Computed values

[GGA-PBE] Co2NiSi6 (P-3m1), +2.4% uniaxial strain along [0001]: volume = 13 Å³/atom
[DFT-LDA] rock-salt lithium chloride (Fm-3m), ε_biax = +3% in the (111) plane: volume = 16 Å³/atom; vs measured: unstrained LiCl (Fm-3m): volume 17.00 Å³/atom (diffraction)
[PET-OMat-S (machine-learned potential)] face-centered cubic nickel, -1.5% uniaxial strain parallel to [110]: volume = 11 Å³/atom; vs measured: unstrained Ni (Fm-3m): volume 10.94 Å³/atom (293 K, diffraction)
[r²SCAN] Mg4CBr4 (I4/mmm), at 3 GPa: volume = 19 Å³/atom
[PBE+D3(BJ)] rock-salt zinc monoxide: volume = 10 Å³/atom; vs measured: ZnO (P63mc): volume 11.90 Å³/atom (298 K, diffraction)
[PET-OMAD-S (machine-learned potential)] Cd4Se3Te (P3m1), ε_biax = +2.4% in the (0001) plane: volume = 30 Å³/atom
[PET-OMAD-S (machine-learned potential)] B20 ruthenium monosilicide: volume = 13 Å³/atom
[rigid-ion Morse (force field)] SrAl2ZrO6 (R32), under 8 GPa: volume = 10 Å³/atom
[GGA-PBE] Ge3Si3N8 (P-6), -1% uniaxial strain parallel to [0001]: volume = 12 Å³/atom
[rVV10] SnTiS2Se2 (P3m1): volume = 23 Å³/atom
[GGA-PBE] PtPdSi2 (Pmc21), +1.5% uniaxial strain parallel to [010]: volume = 15 Å³/atom
[GGA-PBEsol] PbSrZr2O6 (P4/mmm): volume = 14 Å³/atom
[r²SCAN] Co2Pt3Si10 (I4/mmm), ε_biax = -1.2% in the (001) plane: volume = 14 Å³/atom
[GGA-PBEsol] Ga4AlAs5 (Imm2), +0.75% uniaxial strain parallel to [010]: volume = 23 Å³/atom
[GGA-PBE] HfTi2N3 (Immm): volume = 10 Å³/atom
[rev-vdW-DF2] WTiMo2Se8 (Pm): volume = 22 Å³/atom
[PBE+U] Cs6MnO4 (P63mc): volume = 29 Å³/atom
[SCAN] GaIn3N4 (P3m1): volume = 15 Å³/atom
[GGA-PBEsol] NbNO (I41md), +3% biaxial strain in the (001) plane: volume = 13 Å³/atom; vs measured: unstrained NbNO (P21/c): volume 10.65 Å³/atom (diffraction)
[DFT-LDA] MnPS3 (C2/m), -1% biaxial strain in the (001) plane: volume = 18 Å³/atom
[PET-MAD-S 1.6 (machine-learned potential)] TaZr2NbSi4 (Pmmm): volume = 17 Å³/atom
[PET-OMat-S (machine-learned potential)] Mg2Bi (P6/mmm): volume = 26 Å³/atom
[GGA-PBEsol] PtBiSb (R3), ε_biax = -0.5% in the (0001) plane: volume = 24 Å³/atom
[MS2] AuAg2In2 (Aea2): volume = 20 Å³/atom
[GGA-PBE] rock-salt caesium bromide, under 1 GPa: volume = 47 Å³/atom
[MACE-MPA-0 (machine-learned potential)] SrMgTe2 (P4/mmm): volume = 33 Å³/atom
[PET-OMAD-S (machine-learned potential)] In2Ga3As5 (Imm2), ε_biax = -2.4% in the (001) plane: volume = 24 Å³/atom
[GFN1-xTB (tight binding)] Ga5Al3As8 (P3m1), ordered P3m1 structure with 12% unlike-atom pairs: volume = 23 Å³/atom
[GFN1-xTB (tight binding)] Cu (Fm-3m), +0.8% uniaxial strain along [110]: volume = 14 Å³/atom; vs measured: unstrained Cu (Fm-3m): volume 11.83 Å³/atom (diffraction)
[r²SCAN] AlGaPAs (Cm): volume = 22 Å³/atom
[PET-OMat-S (machine-learned potential)] Zn2NiO3 (P-3m1): volume = 10 Å³/atom
[GGA-PBEsol] RbLiF2 (C2/c), +0.8% uniaxial strain parallel to [100]: volume = 16 Å³/atom; vs measured: unstrained RbLiF2 (C2/c): volume 15.92 Å³/atom (diffraction)